With r2SCAN meta-GGA, we obtain for Mg2ThN2 in P-3m1 a modulus of rigidity (G) of 93 GPa and a modulus of elasticity in tension of 227 GPa.
Calculations on the (110) face of Be(OH)2 in Cmc21 with r²SCAN+rVV10 yield a surface formation energy of 0.27 J/m².
Calculations on Ba3Cu2Au2 in Immm with DFT (PBE) yield a volume per atom of 30.8 Å3/atom.
With r²SCAN+rVV10, we obtain for Hg2CdZnS4 in I-4 a volume per atom of 23.7 Å3/atom.
With r²SCAN+rVV10, we obtain for the (310) face of Ni3ZnC in Pm-3m (without spin polarization) a surface formation energy of 2.26 J/m².
Calculations on PbSn2O6 in P42/mnm with r²SCAN+rVV10 yield a formation energy per atom of -1.64 eV/atom.
Calculations on niobium-doped MoTe2 containing 10 mol% MoSe2, with a dopant concentration of 10^20.2 cm⁻³, after growth in 10^−0.5 bar of hydrogen at 800 °C and anion share 0.6 followed by annealing at 650 °C with VASP (PBEsol with hybrid band edges) yield a log10 of the p-type carrier density in 1/cm³ of 19.64, an acceptor binding energy of 0.114 eV, a decimal logarithm of the solubility in atoms per cubic centimetre of 21.06 and a supersaturation Δμ of -0.354 eV.
Calculations on Pd(NO3)2 in P21/c with r²SCAN+rVV10 yield a magnetic moment per atom of 0.00 μB per atom.
With r2SCAN meta-GGA, we obtain for Ir7Al in P4/mmm a volume per atom of 14.1 Å3/atom.
Calculations on the −1%-strained, O-bridged dimer structure HO–Si–O–Si–CN with r²SCAN ΔSCF with a full core hole yield a N 1s BE shift of -0.91 eV, a Si 2p core-level shift of the left atom of 1.33 eV and a right-atom Si 2p core level shift of 1.53 eV.
Calculations on Er2Se2S in Immm with r²SCAN+rVV10 (remark: 4f moments left out) yield a magnetic moment per atom of 0.00 μB per atom.
Calculations on BaGaSiH in P3m1 with r²SCAN+rVV10 yield a volume per atom of 20.4 Å3/atom. Experiment gives it a volume of 21.11 Å³/atom (diffraction).